Formula  Symmetry  Case  Method  Remark  Calculated band gap [eV]  lab value
Cu3Au-type InNi₃  -  +2.4% uniaxial strain along [001]  DFT-HSE06  -  0.0  unstrained InNi3 (P63/mmc): band gap 0 eV (a metal, no gap)
CuGa₂LiSe₄  I4̄2m  -  DFT-HSE06  -  1.6  -
LaPtO4  P-1  on the lattice of LaNiO4  DFT-HSE06  doubtful: the run may have ended in a false, metastable or unconverged electronic or spin state  0.0  -
Cl₆MgMo  R3̄  -  DFT-HSE06  doubtful  1.2  -